First-principles data

HSEsol gives vanadium at the Te position in γ-TeO2 (1-in-8 replacement) a calculated occupied-unoccupied gap of 2.861 eV, a net spin magnetization integrated over the cell of 1 Bohr magnetons and a max. atomic spin moment m_s of 0.768 Bohr magnetons.
r²SCAN predicts that a neutral O monovacancy (site 2 of 4) in rhombohedral ZnV2O4 (R3m, rhombohedral) (28-atom simulation cell, with respect to the elemental phases) has a formation energy of 6.07 eV.
r²SCAN predicts that Na at the Li position in cubic Li2S (1-in-32 replacement) has an a of 5.717 Å, a mean dopant-site bond length (CN = 4) of 2.605 Å and a change in average atomic volume of 1.779 %.
r²SCAN predicts that orthorhombic BaCaSnAsP (Cmc21, orthorhombic) has an average volume per atom of 29.7 Å³ per atom.
r²SCAN predicts that Te at the Br position in orthorhombic SrCoO2Br (Cmcm, orthorhombic) (1-in-6 replacement) has an a of 5.678 Å, a unit-cell edge length b of 12.77 Å, a c of 5.340 Å, a mean dopant-site bond length (CN = 5) of 3.137 Å and a change in average atomic volume of 0.130 %.
r²SCAN predicts that the (100) surface plane of tetragonal ordered Sn0.5Ge3.5C (I-4m2, tetragonal) (slab thickness = 3.7 Å) (remark: doubtful) has a N(E) within ~0.2 eV of E_F of 0.200 states/eV per atom.
Experimentally, ZnTe (P63mc) has a band gap of 2.3 eV (nanostructure, micro-photoluminescence of single nanowires at room temperature). DFT-LDA predicts that Cr at the Zn position in wurtzite ZnTe (P63mc, hexagonal) (1-in-18 replacement) has a calculated widest band gap in the vicinity of the Fermi level of 0.513 eV and a calculated occupied-unoccupied gap of 0.000 eV.
r²SCAN predicts that the (0001) surface of TaMo6 (R-3m) (6.4 Å film) has a N(E) within ~0.2 eV of E_F of 0.907 states/eV per atom.
GGA-PBEsol predicts that the (10-10) surface plane of hexagonal La2RuCo3 (P63/mmc, hexagonal) (slab thickness = 13.3 Å) has a N(E) within ~0.2 eV of E_F of 1.186 states/eV per atom, an electron spin polarization in an energy window around E_F of -14.24 % and a max. atomic spin moment m_s of 1.219 Bohr magnetons.
GGA-PBEsol predicts that Ba2TaO4 (I4/mmm) has a heat of formation of -2.90 eV atom⁻¹.
MS-B86bl predicts that tetragonal VPt8 (I4/mmm, tetragonal) has a N(E) within ~0.4 eV of E_F of 0.999 states/eV per atom.
PET-OMat-S (machine-learned potential) gives MgCuSb (P63mc) a Voigt–Reuss–Hill shear modulus of 22.33 GPa, a VRH Young's modulus of 59.97 GPa, an elastic stiffness constant C11 of 101.0 GPa, an elastic stiffness constant C12 of 65.95 GPa, an elastic stiffness constant C13 of 35.09 GPa and an elastic stiffness constant C33 of 102.3 GPa.
GGA-PBEsol predicts that a neutral Au vacancy in Sc4AuSe3 (P2/c) (32-atom cell, from the pure elements) has a formation energy of 1.74 eV.
TASK predicts that NbSe2Cl2 (P-1) has an orientationally averaged effective hole mass (harmonic average) of 3.210 mₑ.
HSE gives trigonal ordered Hf1.5Zr0.5Al (P-3m1, trigonal) an average volume per atom of 20.1 Å³ per atom.
GGA-PBEsol predicts that Te at the P position (8-fold site) in orthorhombic Zr3Pd4P4 (Immm, orthorhombic) (1-in-12 replacement) has a N(E) within ~0.4 eV of E_F of 0.400 states/eV per atom.
vdW-DF-C09 gives P substituting for Bi in Pd5ZnBi (P4/mmm) (1 in 4) (remark: doubtful: it includes the strain energy of another functional's geometry) a substitutional energy of -0.10 eV.
GGA-PBEsol predicts that Ag at the Hg position in trigonal ordered Hg0.25Zn0.75Se (P3m1, trigonal) (1-in-4 replacement) (remark: doubtful: the moment doesn't fit the electron count, so bands are partly filled on this k-mesh) has a calculated widest band gap in the vicinity of the Fermi level of 0.233 eV and a calculated occupied-unoccupied gap of 0.000 eV.
PET-OMAD-S (machine-learned potential) predicts that the (11-20) surface plane of hexagonal Ta2CN (P-6m2, hexagonal) (slab thickness = 6.0 Å) has a surface energy per unit area of 2.91 J m-2.
r²SCAN predicts that a neutral H interstitial in TiCoNi2Al4 (P4/mmm) (32-atom cell) has a N(E) within ~0.4 eV of E_F of 0.510 states/eV per atom.
DFT-LDA predicts that the (001) surface plane of monoclinic CrRu2 (C2/m, monoclinic) (slab thickness = 18.1 Å) has a vacuum work function of 4.96 eV.
GGA-PBEsol gives Sn at the Ga position (next to 8 Ga, 2 Mg and 2 Zn) in tetragonal ordered Mg0.5Zn0.5Ga3 (P4/mmm, tetragonal) (1-in-24 replacement) (remark: doubtful) a substitutional energy of 0.14 eV.
HISS predicts that a 2D slab of ordered W0.4Mo0.6S0.4Se1.6 has a conduction band minimum below the vacuum level of 3.82 eV.
OFR2 gives a neutral Hf interstitial in triclinic Hf6Ir5Rh (P-1, triclinic) (24-atom host supercell) a N(E) within ~0.4 eV of E_F of 0.508 states/eV per atom.